Computed values

tetragonal SnO was studied in r²SCAN+rVV10, where its volume equals 17.2 Å³/atom. As measured, SnO (P4/nmm) has a volume of 18.13 Å³/atom (296 K, diffraction).
BiMoO4Cl (C2/m) was studied in HSE06+D3, where its volume equals 15.6 Å³/atom.
Within r²SCAN+rVV10, TiNF (R-3m) is found to have a volume of 11.0 Å³/atom.
Sr$_4$Ca$_2$Se$_3$Cl$_6$ (P31m) was studied in rev-vdW-DF2, where its volume equals 28.5 Å³/atom.
Ag$_2$ZnCl$_4$ (Fddd) was studied in r²SCAN+D4, where its volume equals 24.0 Å³/atom.
MgPtIn (F-43m) was studied in r2SCAN, where its volume equals 21.0 Å³/atom.
Ba$_3$Sc$_4$O$_9$ (R-3m) was studied in r2SCAN, where its volume equals 14.4 Å³/atom.
TaGa$_4$ (Im-3m) was studied in r2SCAN, where its volume equals 21.7 Å³/atom.